{"compound": "B2N4ScY", "space_group": "Pmm2", "method": "r2SCAN", "cell volume per atom [A^3/atom]": 10.4}
{"compound": "CdIrF6", "space_group": "R-3", "system": "on the lattice of HgIrF6", "method": "LDA", "DOS within ~0.2 eV of E_F [states/eV per atom]": 0.846, "spin polarization around the Fermi energy [%]": -80.35}
{"compound": "ZrNbAg12Sb2", "space_group": "I4/mmm", "method": "r2SCAN", "elastic constant C33 [GPa]": 119.3, "elastic constant C44 [GPa]": 34.59, "VRH Poisson's ratio": 0.418}
{"compound": "CaAsS3", "space_group": "R-3", "method": "r2SCAN+D3(BJ)", "formation energy per atom [eV per atom]": -1.05}
{"compound": "S2Sn", "space_group": "R-3m", "system": "+0.5% biaxial strain in the (10-10) plane", "method": "PET-MAD-S 1.6+D3(BJ) (machine-learned potential)", "cell volume per atom [A^3/atom]": 23.1}
{"compound": "β-NbPt3", "method": "revTPSS", "DOS within ~0.4 eV of E_F [states/eV per atom]": 0.517}
{"compound": "Pd2Ni", "space_group": "P-3m1", "method": "HSE06", "calculated band-gap energy [eV]": 0.00}
{"compound": "Hf2TiSSe5", "space_group": "P3m1", "system": "+1% biaxial strain in the (0001) plane", "method": "HSE06+D3", "lattice parameter a [angstrom]": 3.696, "lattice parameter c [angstrom]": 18.59, "ρ [g/cm3]": 6.282, "mean nearest-neighbor separation [angstrom]": 2.602, "shortest Se–neighbor distance in the first coordination shell [angstrom]": 2.577, "longest Se bond length in the first coordination shell [angstrom]": 2.663}
{"compound": "CaNb2O6", "space_group": "P4/mmm", "method": "MN15", "calculated E_g (direct) [eV]": 5.324}
{"compound": "B3Mg2", "space_group": "C2/m", "method": "PBEsol", "remark": "doubtful: the cell's symmetry or starting geometry may have kept it from a lower structure", "cell volume per atom [A^3/atom]": 13.2}
{"compound": "CsK2TlCl4", "space_group": "P2/m", "method": "WC", "remark": "doubtful: it includes the strain energy of another functional's geometry", "formation energy per atom [eV per atom]": -1.90}
{"compound": "A-type O3Y2", "space_group": "P-3m1", "system": "-1.2% uniaxial strain along [1-100]", "method": "HSE06", "cell volume per atom [A^3/atom]": 13.4, "experiment": "unstrained O3Y2 (Ia-3): volume = 14.89 Å³/atom (diffraction)"}
{"compound": "Rb2LiNF6", "space_group": "Fm-3m", "method": "HSE06", "electron effective mass m* [m₀]": 1.67}
{"compound": "COP2Se2", "space_group": "P2_12_12_1", "method": "HSE06+D3(BJ)", "E_onset (α = 10 μm⁻¹) [eV]": 1.862, "R(589 nm) [%]": 38.74, "index of refraction at 589 nm": 3.406, "k at 589 nm": 1.681, "index of refraction at 193 nm": 1.722, "k at 193 nm": 0.953}
{"compound": "CsO8Sb2Ta", "space_group": "C2/m", "method": "r2SCAN", "E_onset (α = 10 μm⁻¹) [eV]": 4.159, "R(589 nm) [%]": 9.741, "index of refraction at 589 nm": 1.907, "k at 589 nm": 0.000, "index of refraction at 193 nm": 1.901}
{"compound": "6R-Se2Ta", "space_group": "R3m", "system": "+1% biaxial strain in the (0001) plane", "method": "HSE06+D3(BJ)", "DOS within ~0.2 eV of E_F [states/eV per atom]": 0.493}
{"compound": "ZrTe", "space_group": "P-6m2", "system": "-1.5% uniaxial strain along [1-100]", "method": "AM05", "DOS within ~0.2 eV of E_F [states/eV per atom]": 0.164, "⟨v_F⟩ [10⁵ m/s]": 2.908}
{"compound": "Cd2Hg2Se3Te", "space_group": "R3m", "method": "r2SCAN", "remark": "doubtful: it includes the strain energy of another functional's geometry", "formation energy per atom [eV per atom]": -0.47}
{"compound": "CrSiTe3", "space_group": "R-3", "method": "mBJ", "net magnetization [μ_B/atom]": 0.60, "experiment": "saturation moment per atom = 0.572 μB (single crystal, 2 K, SQUID magnetometry)"}
{"compound": "Ag5GaMn2", "space_group": "P2/m", "method": "r2SCAN", "calculated band-gap energy [eV]": 0.00}
{"compound": "MoNi3", "space_group": "R-3m", "system": "on the lattice of MoPd3", "method": "r2SCAN", "DOS within ~0.2 eV of E_F [states/eV per atom]": 1.310, "⟨v_F⟩ [10⁵ m/s]": 3.033}
{"compound": "La2Rh4CuBi3", "space_group": "P-4m2", "method": "r2SCAN", "calculated band-gap energy [eV]": 0.00}
{"compound": "In2GeTe", "space_group": "I-42d", "method": "PBEsol", "cell volume per atom [A^3/atom]": 32.2}
{"compound": "BaMoPO6", "space_group": "P-31c", "method": "PBEsol", "largest local magnetic moment (spin contribution) [μ_B]": 0.778}
{"compound": "BiMoN3", "space_group": "Ama2", "system": "+1% uniaxial strain along [100]", "method": "HSE06", "calculated E_g (direct) [eV]": 1.909, "E_strained − E_unstrained [meV per atom]": 0.944, "tension-positive uniaxial stress [GPa]": 2.008}
{"compound": "CuAu-ordered CuInS2", "space_group": "P-4m2", "system": "-0.5% uniaxial strain along [110]", "method": "MS2", "cell volume per atom [A^3/atom]": 21.2, "experiment": "unstrained CuInS2 (I-42d): volume = 21.20 Å³/atom (diffraction)"}
{"compound": "B4V3", "space_group": "Immm", "system": "+3% uniaxial strain along [001]", "method": "r2SCAN+rVV10", "DOS within ~0.2 eV of E_F [states/eV per atom]": 0.397}
{"compound": "AsHfPd", "space_group": "P-62m", "method": "HSE06", "remark": "doubtful: it includes the strain energy of another functional's geometry", "formation energy per atom [eV per atom]": -0.98}
{"compound": "Sr6Ca6SnSi5", "space_group": "P-6", "method": "PBEsol", "cell volume per atom [A^3/atom]": 30.1}
{"compound": "Hg2Zn3Se3Te2", "space_group": "Cm", "method": "MACE-MPA-0 (machine-learned potential)", "frequency of the lowest Γ-point optical mode (negative values denote imaginary frequencies) [cm-1]": 25.05}
{"compound": "ordered Hf0.75Ti0.25Se2", "space_group": "R-3m", "method": "rSCAN", "calculated E_g (direct) [eV]": 0.302}
{"compound": "Ba2CaSrTe4", "space_group": "P2/m", "method": "LDA", "cell volume per atom [A^3/atom]": 36.6}